First-principles data

Compound & Symmetry & System & experiment & Functional & Remark & Result \\
\hline
Ga$_{2}$Mn$_{2}$Y$_{2}$B & C2/m, no. 12 & (100) biaxial strain, ε = +1% & - & HSE06 & - & mean atomic volume 16.9 Å3/atom \\
C$_{18}$Br$_{2}$F$_{10}$N$_{2}$S$_{2}$ & P2$_{1}$/c, no. 14 & at a pressure of 2 GPa & C18Br2F10N2S2 (P21/c) at ambient pressure: volume 14.10 Å³/atom (110 K, diffraction) & r2SCAN+D3(BJ) & - & mean atomic volume 12.5 Å3/atom \\
Hf2Co6B & Fm-3m & +0.75% biaxial strain in the (001) plane & - & PBEsol & - & E$_{strained}$ − E$_{unstrained}$ 1.198 meV per atom; mean in-plane stress (negative in compression) 2.464 GPa \\
Ba2CaWO6 & Fm-3m & - & Ba2CaWO6 (I4/m): volume 14.76 Å³/atom (diffraction) & PBEsol & - & mean atomic volume 14.6 Å3/atom \\
Ge8SiC7 & P3m1 & at 2 GPa & - & r2SCAN+rVV10 & - & mean atomic volume 13.2 Å3/atom \\
C$_{24}$H$_{16}$ & P2$_{1}$, no. 4 & at a pressure of 4 GPa & C24H16 (P21) at ambient pressure: volume 9.31 Å³/atom (293 K, diffraction) & CHGNet 0.3.0+D3(BJ) (machine-learned potential) & doubtful: it relaxed to a cell whose proportions differ from the given one's by over 8% & mean atomic volume 7.3 Å3/atom \\
Ag2SnSTe2 & P3m1 & - & - & HSE06 & - & mean atomic volume 24.3 Å3/atom \\
Al$_{6}$PdCa & P4/mmm, no. 123 & - & - & PET-OMAD-S (machine-learned potential) & - & minimum optical phonon frequency ω$_{min}$ at the Γ point (imaginary modes negative) 92.24 cm^-1 \\
AgRh$_{6}$Co & P4/mmm, no. 123 & - & - & HSE06 & not the ground state; doubtful: it includes the strain energy of another functional's geometry & formation energy per atom 0.10 eV atom⁻¹ \\
Ti2Cu3 & P4/nmm & +2.4% biaxial strain in the (001) plane & - & r2SCAN & - & electronic DOS in a window of about ±0.2 eV centered on the Fermi energy 0.347 states/eV per atom; spin polarisation of the electronic states near the Fermi level -5.60 %; largest local spin magnetic moment μ$_{spin}$ 0.324 μ_B; E$_{strained}$ − E$_{unstrained}$ 10.85 meV per atom; mean in-plane stress (negative in compression) 5.299 GPa \\
Ga$_{3}$BAs$_{4}$ & Cm, no. 8 & - & - & SevenNet-l3i5+D3(BJ) (machine-learned potential) & - & bulk modulus K 55 GPa \\
H$_{6}$InGaN$_{2}$F$_{6}$ & Cm, no. 8 & (001) biaxial strain, ε = +2% & - & HSE06@PBE & - & computed bandgap energy 6.75 eV \\
K$_{2}$Na$_{4}$I$_{5}$Cl & C2/m, no. 12 & at the lattice parameters of Na$_{4}$Ag$_{2}$I$_{5}$Cl & - & r2SCAN & - & electron effective mass 0.33 m_e \\
ZnAl$_{5}$Rh$_{2}$Y$_{6}$Ge$_{4}$ & Amm2, no. 38 & - & - & r2SCAN+D3(BJ) & - & formation energy per atom -0.97 eV atom⁻¹ \\
Sn8Se5STe2 & F222 & - & - & PET-MAD-S 1.6 (machine-learned potential) & - & minimum optical phonon frequency ω$_{min}$ at the Γ point (imaginary modes negative) -86.09 cm^-1 \\
TiHfSiGe & P2$_{1}$/m, no. 11 & (001) biaxial strain, ε = +1.6% & - & TPSS & - & electronic DOS in a window of about ±0.2 eV centered on the Fermi energy 0.386 states/eV per atom \\
ZnMgC & P$\bar{4}$3m, no. 215 & - & - & vdW-DF3-opt1 & - & harmonic mean of the directional hole effective masses 0.505 m_e; relative energy vs. F$\bar{4}$3m ordering 77.61 meV per atom \\
PtCo$_{2}$ & P$\bar{3}$m1, no. 164 & (0001) biaxial strain, ε = +2% & - & PBEsol+DMFT & - & computed bandgap energy 0.00 eV \\
Ga$_{4}$Zr$_{3}$ & Immm, no. 71 & - & - & PET-OMat-S (machine-learned potential) & - & minimum optical phonon frequency ω$_{min}$ at the Γ point (imaginary modes negative) 70.56 cm^-1 \\
C7H8P2O2 & P-1 & - & - & DSH & - & computed bandgap energy 2.49 eV \\
InSeBr & P3m1, no. 156 & - & - & SCAN & doubtful: it includes the strain energy of another functional's geometry & formation energy per atom -0.84 eV atom⁻¹ \\
AlRbP & C2/m, no. 12 & - & - & PBEsol & - & electron effective mass 0.42 m_e \\
RhMo$_{3}$ & Pm$\bar{3}$n, no. 223 & - & - & r2SCAN & - & electronic DOS in a window of about ±0.2 eV centered on the Fermi energy 1.226 states/eV per atom \\
Mo$_{2}$V$_{3}$ & R$\bar{3}$m, no. 166 & - & - & r2SCAN & - & mean atomic volume 14.2 Å3/atom \\
NiAs-type CrTe & - & - & - & PBEsol & - & formation energy per atom 0.05 eV atom⁻¹ \\
Mn$_{2}$NiCo & P$\bar{6}$m2, no. 187 & at the lattice parameters of CoNiPt$_{2}$ & - & r2SCAN+rVV10 & - & net spin moment 2.53 μB/atom \\
RhBaO$_{6}$Br & P312, no. 149 & - & - & r2SCAN & - & elastic modulus C$_{13}$ 52.32 GPa; elastic modulus C$_{33}$ 135.7 GPa; elastic modulus C$_{44}$ 36.33 GPa; ν$_{VRH}$ 0.315; isotropic aggregate V$_{P}$ 5.508 km s⁻¹; transverse sound velocity v$_{t}$ of the polycrystalline aggregate 2.865 km s⁻¹ \\
SbAs & Pmma, no. 51 & Pmma configuration, 33% heteroatomic pairs & SbAs (R-3m): volume 25.35 Å³/atom (diffraction) & rev-vdW-DF2 & - & mean atomic volume 26.9 Å3/atom \\
K$_{2}$SeCl$_{4}$I$_{2}$ & I4/mmm, no. 139 & - & - & PBEsol & - & mean atomic volume 30.9 Å3/atom \\
NiInCaO$_{4}$ & P2$_{1}$2$_{1}$2$_{1}$, no. 19 & - & - & r2SCAN & - & largest local spin magnetic moment μ$_{spin}$ 1.900 μ_B \\
NbTa7 & P4/mmm & - & - & MACE-MPA-0 (machine-learned potential) & without LO-TO splitting & highest optical phonon frequency at Γ 172 cm^-1 \\
B6NP4As & P3m1 & - & - & GFN1-xTB (tight binding) & without LO-TO splitting & highest optical phonon frequency at Γ 902 cm^-1 \\